Measurements on K2PdCl4 (P4/mmm) find an optical gap of 1.83 eV (single crystal, 8 K, optical absorption).
Q: What does HSEsol give for tetragonal K₂PdCl₄ (space group P4/mmm)?
A: The computed band gap is 3.21 eV.

Q: What does DFT-r2SCAN give for tetragonal LaAuGa (space group I4₁md)?
A: The computed band gap is 0.00 eV.

Q: What does DFT-r2SCAN give for tetragonal SrPd₂Cd₂ (space group I4/mmm)?
A: The total magnetic moment per atom is 0.00 μ_B/atom.

Task: estimate the r2SCAN with spin-orbit coupling result for rhombohedral TlYSe₂ (space group R3̄m).
Answer: VBM spin splitting (r2SCAN) 0.000 meV, Rashba spin-orbit coupling strength at the top of the valence band in r2SCAN 0.00 eV Å, CB-edge spin splitting Δc from r2SCAN 0.000 meV, r²SCAN conduction-band-edge Rashba constant 0.00 eV Å and ΔE_valley (VBM, r2SCAN) 0.000 meV

Task: estimate the DFT-r2SCAN result for FeIr (space group P4/nmm).
Answer: formation energy -0.06 eV per atom

Task: estimate the r2SCAN+rVV10 result for trigonal Ag₂Au₄S₃ (space group P3̄m1).
Answer: atomic volume 24.6 Å^3/atom

Q: What does DFT-r2SCAN give for cubic LiNdCd₂ (space group Fm3̄m)?
A: The bulk modulus B is 46 GPa.

Task: estimate the DFT-r2SCAN result for tetragonal CePt₃B (space group P4mm).
Answer: total magnetic moment per atom 0.18 μ_B/atom

Task: estimate the DFT-r2SCAN result for tetragonal ScVNi₂Sb₂ (space group I4̄2d).
Answer: maximum on-site magnetic moment 1.99 μ_B, magnetization 0.22 T, absolute spin polarisation at the Fermi level 100 % and energy by which FM order is favored over the best competing order 37 meV per magnetic atom

Q: What does DFT-r2SCAN give for Cd2Mn3O8 (space group R-3m)?
A: The volumetric mass density is 5.83 g/cm3, the E_hull (compound itself excluded from the hull) is 22 meV per atom and the energy of cohesion is 4.49 eV per atom.

Task: estimate the DFT-r2SCAN result for triclinic Mg₂Co₂O(OH)₇ (space group P1).
Answer: maximum on-site magnetic moment 2.52 μ_B, magnetization 0.00 T and energy by which FM order is favored over the best competing order -3 meV per magnetic atom

Task: estimate the r2SCAN+U+rVV10 result for monoclinic WReCl₇ (space group C2/m).
Answer: maximum on-site magnetic moment 1.88 μ_B and magnetization 0.00 T

Task: estimate the r2SCAN+U result for monoclinic CoF₃ (space group C2/m).
Answer: energy by which FM order is favored over the best competing order -158 meV per magnetic atom

Q: What does DFT-r2SCAN give for cubic Cr₄GeS₈ (space group F4̄3m)?
A: The total magnetic moment per atom is 0.00 μ_B/atom.

Task: estimate the DFT-HSE06 result for rhombohedral PtSnBr₆ (space group R3).
Answer: computed direct band gap 1.66 eV

Task: estimate the DFT-r2SCAN result for tetragonal Co₂NiPt (space group P4₂/mmc).
Answer: E_hull (compound itself excluded from the hull) 9 meV per atom and electronic DOS g(EF) 0.70 per eV per atom